HSE06 run on Cd6S5Te (space group R3, no. 146), at 4.5 GPa finished: cell volume per atom = 25 Å³/atom
HSE06 run on Ni2SnCuIn2 (space group P-6m2, no. 187) finished: cell volume per atom = 17 Å³/atom
HSE06 run on Ba2ZnMg (space group Imm2) finished: cell volume per atom = 37 Å³/atom
r2SCAN run on Nb3CoNi2Si3 (space group P3m1, no. 156) finished: cell volume per atom = 15 Å³/atom
PBEsol run on Pb4GeS5 (space group I4, no. 79), -2.4% biaxial strain in the (001) plane finished: cell volume per atom = 24 Å³/atom
PET-MAD-S 1.6+D3(BJ) (machine-learned potential) run on C6H18Si2Te (space group C2/c, no. 15) finished: cell volume per atom = 11 Å³/atom
PET-OMat-S (machine-learned potential) run on Ba2CuO3 (space group Immm, no. 71), +3.6% biaxial strain in the (001) plane finished: cell volume per atom = 18 Å³/atom
r2SCAN run on TaPd6Zn (space group P4/mmm) finished: cell volume per atom = 15 Å³/atom
PET-MAD-S 1.6 (machine-learned potential) run on cubic TiS2 (space group Fd-3m, no. 227), -2.4% uniaxial strain along [001] finished: cell volume per atom = 19 Å³/atom; vs experiment: unstrained TiS2 (C2/m): volume = 39.12 Å³/atom (diffraction)
PBEsol run on KNa2Ag3O6 (space group C2/m, no. 12) finished: cell volume per atom = 14 Å³/atom
rVV10 run on C10H18Br2N4S2Sn (space group P-1, no. 2), +1.2% uniaxial strain along [010] (remark: doubtful: the cells may differ in a second way, such as a distortion that only some of them made, so their differences needn't come from the stated change) finished: cell volume per atom = 11 Å³/atom; vs experiment: unstrained C10H18Br2N4S2Sn (P-1): volume = 11.75 Å³/atom (293 K, diffraction)
PET-OMAD-S+D3(BJ) (machine-learned potential) run on ordered Ga0.8Al0.2P (space group R3m, no. 160) finished: cell volume per atom = 20 Å³/atom
SevenNet-l3i5 (machine-learned potential) run on PdS2 (space group Pnnm), +2.4% biaxial strain in the (100) plane finished: cell volume per atom = 18 Å³/atom; vs experiment: unstrained PdS2 (Pbca): volume = 18.99 Å³/atom (diffraction)
PBEsol run on Mo4Ag (space group I4/m, no. 87) finished: cell volume per atom = 16 Å³/atom
PBEsol run on SiSe2 (space group P6_322, no. 182) finished: cell volume per atom = 33 Å³/atom; vs experiment: SiSe2 (Ibam): volume = 28.25 Å³/atom (diffraction)
SevenNet-0 (machine-learned potential) run on VFe6Ir (space group P4/mmm, no. 123) finished: cell volume per atom = 12 Å³/atom